First-principles data

compound; space group; system; observed; functional; remark; result
trigonal ZnMgPI; P3m1; under an applied pressure of 8 GPa; -; r²SCAN; -; calculated direct gap Eg,dir 1.611 eV
Hf4CN3; Pmmm; +1.2% uniaxial strain along [001]; -; GGA-PBE; -; cell volume per atom 12.0 Å^3/atom
monoclinic NiFe3Sb4; P2/m; -; -; SevenNet-l3i5 (machine-learned potential); -; B0 116 GPa
cubic perovskite strontium cobaltate; -; ferromagnetic configuration; -; GGA-PBE; -; calculated band gap 0.00 eV
TiMoSe4; Imma; -; -; GGA-PBE; without LO-TO splitting; top zone-centre optical mode 278 1/cm
rhombohedral ordered In0.8Al0.2As0.4Sb0.6; R3m; -; -; GGA-PBEsol; -; cell volume per atom 30.9 Å^3/atom
hexagonal cesium cadmium tribromide; -; -; CsCdBr3 (P63mc): volume = 34.87 Å³/atom (293 K, diffraction); GGA-PBEsol; -; cell volume per atom 33.7 Å^3/atom
orthorhombic ordered Hf0.25Zr0.5Ti0.25N; Pmm2; +1.5% [100] uniaxial strain; -; PET-MAD-S 1.6 (machine-learned potential); -; "energy relative to the unstrained structure 2.348 meV/atom; σ (uniaxial, tension positive) 4.379 GPa"
rock-salt niobium(III) nitride; -; under an applied pressure of 5 GPa; -; optB88-vdW; doubtful; electronic DOS in a window of about ±0.2 eV centered on the Fermi energy 0.459 states/eV per atom
tetragonal ordered Hf0.75Zr0.25O2; P-42m; ε_biax = +2% in the (001) plane, all other strains zero; -; PW91; -; calculated band gap 4.08 eV
monoclinic ordered GaP0.75As0.25; Cm; -; -; GGA-PBE; -; calculated direct gap Eg,dir 1.131 eV
monoclinic WTeMoO9; P2/m; -; -; PET-OMat-S (machine-learned potential); -; "isotropic shear modulus μ (Hill approximation) 105.6 GPa; Young's modulus E in the Hill approximation 257.2 GPa"
tetragonal VTaSe5; I4mm; -; -; GGA-PBEsol; -; electronic DOS in a window of about ±0.2 eV centered on the Fermi energy 0.664 states/eV per atom
trigonal ordered Sn0.25Si0.75; P3m1; +1.6% (0001) biaxial strain; -; revPBE; -; "energy relative to the unstrained structure 5.761 meV/atom; mean in-plane stress σ∥ (positive = tensile) 2.325 GPa"
orthorhombic Sn2GePb2; Imm2; -; -; GGA-PBEsol; -; "electronic DOS in a window of about ±0.2 eV centered on the Fermi energy 0.203 states/eV per atom; isotropic shear modulus μ (Hill approximation) 15.70 GPa; Young's modulus E in the Hill approximation 41.44 GPa; Poisson's ratio (Hill) 0.320; aggregate compressional wave velocity VP 2.930 km/s; shear sound speed (polycrystalline) 1.509 km/s"
tetragonal Ga2Mn6CN; P4/mmm; -2.25% [001] uniaxial strain; -; GGA-PBE; -; "electronic DOS in a window of about ±0.2 eV centered on the Fermi energy 0.749 states/eV per atom; spin polarization near the Fermi level -37.66 %; max. atomic spin moment ms 1.311 μ_B; energy relative to the unstrained structure 7.516 meV/atom; σ (uniaxial, tension positive) -10.12 GPa"
L11 PtCo; -; ferromagnetic configuration; PtCo (P4/mmm): saturation moment per atom = 1.2 μB (magnetization); GGA-PBE; -; magnetic moment per atom 1.05 Bohr magnetons per atom
orthorhombic ditantalum pentoxide; Cmmm; +1.5% (001) biaxial strain; -; r²SCAN; without LO-TO splitting; top zone-centre optical mode 795 1/cm
rock-salt potassium iodide; -; -; band gap = 6.2 eV (B1 (NaCl-type)); HSE06@PBE; -; calculated band gap 4.83 eV
monoclinic Cu7InO4; P2/m; +2% [001] uniaxial strain; -; GGA-PBEsol; -; "energy relative to the unstrained structure 0.814 meV/atom; σ (uniaxial, tension positive) 0.947 GPa"
tetragonal copper thiogallate; P4/mmm; +1% [001] uniaxial strain; unstrained CuGaS2 (I-42d): volume = 18.75 Å³/atom (diffraction); CHGNet 0.3.0 (machine-learned potential); -; cell volume per atom 16.5 Å^3/atom
tetragonal Ti2SnBa3O9; P4/mmm; +0.8% [001] uniaxial strain; -; PET-OMat-S (machine-learned potential); -; cell volume per atom 13.7 Å^3/atom
tetragonal InZn2LiTe4; I-42m; under an applied pressure of 0.5 GPa; -; r²SCAN; -; cell volume per atom 30.3 Å^3/atom
Ti2NiB2; Cmcm; -; -; GGA-PBE; -; cell volume per atom 10.6 Å^3/atom